Simulation summary

## Nb3Cr2N5 (C2/m)
DFT-PBE results
longitudinal sound speed in the polycrystalline material: 7.690 km s⁻¹
v_t (polycrystal): 4.115 km s⁻¹
Debye temperature derived from elastic moduli: 632.9 K

## AuMn (#221), in the VMn lattice
SevenNet-l3i5 (machine-learned potential) results
longitudinal sound speed in the polycrystalline material: 6.741 km s⁻¹
v_t (polycrystal): 2.751 km s⁻¹
Debye temperature derived from elastic moduli: 406.2 K

## As₂Si (#205), in the SiP₂ lattice
PET-OMAD-S (machine-learned potential) results
longitudinal sound speed in the polycrystalline material: 6.799 km s⁻¹
v_t (polycrystal): 3.450 km s⁻¹
Debye temperature derived from elastic moduli: 463.7 K

## rock salt SnTe (#225)
DFT-PBE results
longitudinal sound speed in the polycrystalline material: 3.537 km s⁻¹
v_t (polycrystal): 2.067 km s⁻¹
Debye temperature derived from elastic moduli: 213.4 K
experimental value: longitudinal speed of sound 3.005 km/s, transverse speed of sound 1750 m/s (ultrasonic pulse echo), Debye temperature 132 K (cubic)

## Fe₃Sn (#221)
CHGNet 0.3.0 (machine-learned potential) results
longitudinal sound speed in the polycrystalline material: 4.155 km s⁻¹
v_t (polycrystal): 1.877 km s⁻¹
Debye temperature derived from elastic moduli: 261.8 K

## CO₄Si (#216)
SevenNet-0+D3(BJ) (machine-learned potential) results
longitudinal sound speed in the polycrystalline material: 11.62 km s⁻¹
v_t (polycrystal): 5.595 km s⁻¹
Debye temperature derived from elastic moduli: 784.3 K

## antifluorite Mg₂Sn (#225)
SevenNet-0 (machine-learned potential) results
longitudinal sound speed in the polycrystalline material: 4.037 km s⁻¹
v_t (polycrystal): 2.071 km s⁻¹
Debye temperature derived from elastic moduli: 232.0 K
experimental value: Debye temperature 340 K (from elastic constants, from measured elastic constants)

## GeSi11 (Pmm2)
GFN1-xTB (tight binding) results
longitudinal sound speed in the polycrystalline material: 7.770 km s⁻¹
v_t (polycrystal): 4.376 km s⁻¹
Debye temperature derived from elastic moduli: 515.9 K

## WMo (Cmmm)
DFT-PBE results
longitudinal sound speed in the polycrystalline material: 5.620 km s⁻¹
v_t (polycrystal): 3.016 km s⁻¹
Debye temperature derived from elastic moduli: 398.0 K

## Al₂CdO₄ (#74)
DFT-PBEsol results
longitudinal sound speed in the polycrystalline material: 7.652 km s⁻¹
v_t (polycrystal): 4.026 km s⁻¹
Debye temperature derived from elastic moduli: 609.8 K

## Cs₂I₆Pt (#225)
MACE-MPA-0+D3(BJ) (machine-learned potential) results
longitudinal sound speed in the polycrystalline material: 1.885 km s⁻¹
v_t (polycrystal): 1.036 km s⁻¹
Debye temperature derived from elastic moduli: 99.21 K

## cubic O₃RuSr
CHGNet 0.3.0 (machine-learned potential) results
longitudinal sound speed in the polycrystalline material: 5.876 km s⁻¹
v_t (polycrystal): 2.670 km s⁻¹
Debye temperature derived from elastic moduli: 384.7 K
experimental value: O3RuSr (Pnma): longitudinal speed of sound 6.312 km/s (polycrystal, 295 K, experimental column of Table IV), transverse speed of sound 3.08 km/s (at 97% of the theoretical density, at room temperature, by ultrasonic pulse-echo, on a sintered polycrystal), Debye temperature 448 K (polycrystal, from elastic constants, speeds of sound)

## face-centered cubic Ti
GFN1-xTB (tight binding) results
longitudinal sound speed in the polycrystalline material: 7.367 km s⁻¹
v_t (polycrystal): 3.771 km s⁻¹
Debye temperature derived from elastic moduli: 476.9 K
experimental value: Ti (P63/mmc): longitudinal speed of sound 6.1 km/s (isotropic), transverse speed of sound 3.11 km/s (polycrystal, 293 K); Ti (hcp, P63/mmc): Debye temperature 430 K

## Al₃Mn (#221)
SevenNet-0 (machine-learned potential) results
longitudinal sound speed in the polycrystalline material: 5.226 km s⁻¹
v_t (polycrystal): 2.100 km s⁻¹
Debye temperature derived from elastic moduli: 292.9 K

## hexagonal diamond Si (P63/mmc)
DFT (r2SCAN) results
longitudinal sound speed in the polycrystalline material: 8.995 km s⁻¹
v_t (polycrystal): 5.410 km s⁻¹
Debye temperature derived from elastic moduli: 654.5 K
experimental value: Si (Fd-3m): longitudinal speed of sound 8429 m/s, transverse speed of sound 5.4 km/s; Si (phase not stated): Debye temperature 645 K (low-temperature value)

## Lu2HgS4 (Fd-3m)
PET-OMat-S+D3(BJ) (machine-learned potential) results
longitudinal sound speed in the polycrystalline material: 3.936 km s⁻¹
v_t (polycrystal): 1.933 km s⁻¹
Debye temperature derived from elastic moduli: 224.3 K